Computed values

Calculations on AgCr2Se4 in Fd-3m with r²SCAN yield a net moment of 0.77 μB per atom.
Calculations on chalcopyrite LiInTe2 with Boltzmann equation in r2SCAN yield a share of the lattice thermal conductivity that is tunnelling between modes at 300 K by the Boltzmann equation in r2SCAN of 1.30 %, a ratio of the best direction's lattice thermal conductivity to the worst's at 300 K by the Boltzmann equation in r2SCAN of 1.38, a lattice thermal conductivity in its worst direction at 300 K by the Boltzmann equation in r2SCAN of 4.63 W/(m K), a mean width of the phonons, as a share of their frequency, at 300 K by the Boltzmann equation in r2SCAN of 1.28 % and a mean lattice thermal conductivity at 300 K by the Boltzmann equation in r2SCAN of 5.21 W/(m K).
With HSE, we obtain for BiGaTeO6 in P-31c a theoretical least direct gap of 4.02 eV, a theoretical band gap with spin-orbit coupling of 3.11 eV, a density of 7.23 g/cm³ and an energy above competing phases of -35 meV/atom. Experiment gives BiGaTeO6 (P312) a band gap of 3.49 eV (298 K, UV-vis diffuse reflectance).
With r²SCAN, we obtain for La3Ag2Tl in #164 a largest atomic moment of 0.12 μB, a magnetisation of 0.03 T, a size of the spin polarisation at Fermi level of 31 % and a lead of parallel spins over the best other order of 4 meV per magnetic atom.
Calculations on CaLaCu4 in Imm2 with r²SCAN yield an energy of formation of -0.14 eV per atom.
With r²SCAN, we obtain for PrPa2O6 in P-3m1 (remark: 4f moments left out; the magnetic order is undecided) a net moment of 0.11 μB per atom.
With Boltzmann equation in r2SCAN+U, we obtain for layered LiCrO2 a share of the lattice thermal conductivity that is tunnelling between modes at 300 K by the Boltzmann equation in r2SCAN+U of 1.57 % and a mean width of the phonons, as a share of their frequency, at 300 K by the Boltzmann equation in r2SCAN+U of 2.36 %.
Calculations on CsLaHgTe3 in #63 with r2SCAN+rVV10 yield an energy of formation of -1.26 eV per atom.
Calculations on Sc5Ti3N8 in #166 with r2SCAN, from the optical spectrum yield a plasma energy of the free electrons of 5.24 eV.
With phonons at Γ and the response to a field (r2SCAN+rVV10), we obtain for MgAl2Te4 in I-4 a static permittivity, as AMSET was given it of 8.5 and a polar phonon's effective energy of 34 meV.
Calculations on Zr2Co2Pb in #127 with r²SCAN yield a volume of 17.9 Å³ per atom.
Calculations on Zr4Fe4Si7 in #139 with r²SCAN yield a largest atomic moment of 1.73 μB, a magnetisation of 0.00 T, a size of the spin polarisation at Fermi level of 0.00 % and a lead of parallel spins over the best other order of -44 meV per magnetic atom.
Calculations on Ni4SnGeO8 in #71 with r2SCAN+U yield a net moment of 0.00 μB per atom.
With r²SCAN, we obtain for CaPb3Se4 (010) in #65 a surface energy of 0.28 J/m².
With a model fitted to full electron-phonon transport (PBEsol, on bands fitted to HSE06's), we obtain for HgBeSe2 in #122 a best power factor with electrons, as a mean over directions, by a model fitted to full matrix elements of 5.4 μW/(cm K²).
Calculations on Sb2S in #164 with r2SCAN+D4 (remark: only rough, in a semimetal) yield a ratio of the second-greatest to the greatest of the three principal plasma energies of 1.
Calculations on NaGaH4 in #63 with Boltzmann equation in r2SCAN yield a mean width of the phonons, as a share of their frequency, in r2SCAN at 300 K of 23.6 %.
Calculations on Ra3WO6 in #225 with r²SCAN yield an energy of formation of -2.73 eV per atom.
With r²SCAN, we obtain for K2TeO3 in #147 a volume of 20.1 Å³ per atom. Experimentally, K2TeO3 (P-3) has a volume of 20.11 Å³/atom (diffraction).
Calculations on Ba4SI3 in #13 with GGA-PBEsol yield a net moment of 0.00 μB per atom.
Calculations on A15 Nb3Te with Eliashberg theory (on r2SCAN's linear response, with PBEsol's spin-orbit correction) yield a coherence length without defects in r2SCAN, with any correction for spin-orbit coupling of 117 nm, a product of λ and the phonons' mean square energy in r2SCAN, with any correction for spin-orbit coupling of 262 meV² and a logarithmic mean energy of the phonons that couple in r2SCAN, with any correction for spin-orbit coupling of 18.8 meV.
With PBEsol with the coupling to phonons, with spin-orbit coupling, we obtain for Pt3Te8 in #148 a Sommerfeld coefficient γ, with spin-orbit coupling of 22.46 mJ/(mol K²).
Calculations on D019 MgCd3 with r²SCAN yield a product of λ and the phonons' mean square energy in r2SCAN, with any correction for spin-orbit coupling of 58 meV², a logarithmic mean energy of the phonons that couple in r2SCAN, with any correction for spin-orbit coupling of 9.0 meV and a depairing current density without defects of 0.00 MA/cm².
Calculations on Ta2B (101) in #140 with r²SCAN yield a work function of 3.56 eV.